Calculated properties

1. Hf₂ZrTi₃N₆ in No. 12, +0.8% uniaxial strain along [100]: HSE03+SOC theoretical energy gap 0.00 eV
2. LaZnCd in P63/mmc: HSE N(E) within ~0.4 eV of EF 0.691 states/eV per atom, VRH shear modulus G 23.58 GPa, Young's modulus (Voigt–Reuss–Hill average) 60.61 GPa, maximum phonon frequency at Γ (simulation cell) 150.8 cm⁻¹, polycrystalline Poisson's ratio ν (Hill average) 0.285, polycrystalline longitudinal sound velocity 3.364 km s⁻¹
3. TiPtS₄ in No. 164: LDA formation enthalpy -0.99 eV per atom
4. Ag₂SiS₃ in No. 9, at 4 GPa: GGA-PBEsol lattice parameter along the a axis 6.286 Å, unit-cell parameter b 11.98 Å, c 6.310 Å, density 4.887 g/cm³, avg. NN distance rNN 2.207 Å, minimum first-shell coordination distance d_min of S 2.067 Å [experiment: Ag2SiS3 (monoclinic, P21/c) at ambient pressure: density = 4.3988 g/cm³ (calculated from X-ray cell)]
5. Al₅N₂PAs₂ in No. 8: HISS+SOC volume 16.1 Å³ per atom
6. Rb₂H₂S in No. 15, on the lattice of K2H2S: GW (G0W0 from r²SCAN) theoretical Eg^dir 5.825 eV
7. KTlI₂ in No. 160: PET-MAD-S 1.6 (machine-learned potential) formation enthalpy -1.34 eV per atom
8. Sc₃GaAlN₅ in No. 160, +3% uniaxial strain along [0001]: HSEsol theoretical Eg^dir 3.496 eV
9. Hf₃ZrS₂Se₄Te₂ in No. 8: HSE06+D3(BJ) theoretical energy gap 0.18 eV
10. B1 cadmium(II) selenide, -1.2% biaxial strain in the (110) plane: GGA-PBEsol N(E) within ~0.2 eV of EF 0.297 states/eV per atom, Fermi velocity averaged over the Fermi surface 4.226 10⁵ m/s, strain energy 2.283 meV atom⁻¹, average in-plane stress (σxx + σyy)/2 (tensile > 0) -1.429 GPa
11. TaNO in No. 109, -4.5% biaxial strain in the (001) plane: GGA-PBEsol volume 12.7 Å³ per atom [experiment: unstrained TaNO (P21/c): volume = 10.66 Å³/atom (diffraction)]
12. CaSr3S4 in P4/mmm, -1.5% biaxial strain in the (100) plane: r²SCAN+D3(BJ)-ATM (remark: without LO-TO splitting) highest phonon wavenumber at q = 0 (without LO–TO splitting) 301 cm⁻¹
13. HgHfI6 in R-3: GGA-PBEsol (remark: doubtful) average high-frequency dielectric constant 9.198, isotropically averaged refractive index n(λ → ∞) 3.033
14. ZnSiAs2 in R3m, at 6 GPa: PET-OMat-S (machine-learned potential) volume 20.8 Å³ per atom
15. PbSn2ZnSe4 in Cm: r²SCAN formation enthalpy -0.55 eV per atom
16. MgHgIn₂F₁₀ in No. 2: r²SCAN Debye temperature from elastic wave velocities 238.7 K
17. Zr₂NbVN₄ in No. 25: r²SCAN+rVV10 N(E) within ~0.2 eV of EF 0.538 states/eV per atom
18. Ca₄ClF₃At₄ in No. 121: HSE06+BSE n(589 nm) with excitonic effects 2.295
19. CaO₃ in No. 41: optB88-vdW theoretical Eg^dir 2.148 eV
20. ordered Ga₀.₂₅Al₀.₇₅N in No. 38: GGA-PBEsol volume 10.7 Å³ per atom
21. ordered Mg₀.₅Zn₀.₅O in No. 12, -3% uniaxial strain along [010]: rigid-ion Morse (force field) volume 9.1 Å³ per atom
22. Cu₂In₂SeSTe₂ in No. 5: GGA-PBEsol B0 59 GPa
23. rhombohedral elemental bismuth in No. 166, +1.6% biaxial strain in the (11-20) plane: GGA-PBEsol N(E) within ~0.2 eV of EF 0.102 states/eV per atom, strain energy 3.473 meV atom⁻¹, average in-plane stress (σxx + σyy)/2 (tensile > 0) 0.983 GPa
24. CuAl₃P₂Se₂ in No. 115, +2% biaxial strain in the (001) plane: r²SCAN volume 21.4 Å³ per atom